First-principles data

beta-cadmium(II) hydroxide was studied in r²SCAN+D3, where its average volume per atom equals 10 Å³ per atom. Measurements on Cd(OH)2 (Cm) find a volume of 9.85 Å³/atom (diffraction).

Mg$_{2}$NbSn$_{2}$Ti in P$\bar{4}$m2 was studied in r2SCAN meta-GGA, where its average volume per atom equals 21 Å³ per atom.

Within r²SCAN+rVV10, BiIrSe in R3 is found to have an average volume per atom of 21 Å³ per atom.

CsPb in C2/c was studied in DFT (PBE), where its average volume per atom equals 54 Å³ per atom.

Ca2FeO3Br in P4/nmm was studied in r2SCAN meta-GGA, where its average volume per atom equals 16 Å³ per atom.

Within r²SCAN+rVV10, GdFeO3-type O$_{3}$TiY is found to have an average volume per atom of 11 Å³ per atom. When it is measured, the volume is 11.55 Å³/atom (293 K, diffraction).

CuN$_{5}$Nb$_{4}$ in P$\bar{6}$m2 was studied in r2SCAN meta-GGA, where its average volume per atom equals 11 Å³ per atom.

Ni$_{2}$ScSn$_{2}$V in P$\bar{4}$m2 was studied in DFT (PBE), where its average volume per atom equals 18 Å³ per atom.

Within r²SCAN+U, NaFeGe2O6 in C2/c is found to have an average volume per atom of 12 Å³ per atom.

Within r2SCAN meta-GGA, Cd$_{3}$Cs$_{2}$KP$_{3}$ in P$\bar{6}$2m is found to have an average volume per atom of 31 Å³ per atom.

MoNe$_{2}$S$_{2}$ in P$\bar{3}$m1 was studied in r²SCAN+rVV10, where its average volume per atom equals 19 Å³ per atom.

Be2PdS3 in P42/mmc was studied in r2SCAN meta-GGA, where its average volume per atom equals 16 Å³ per atom.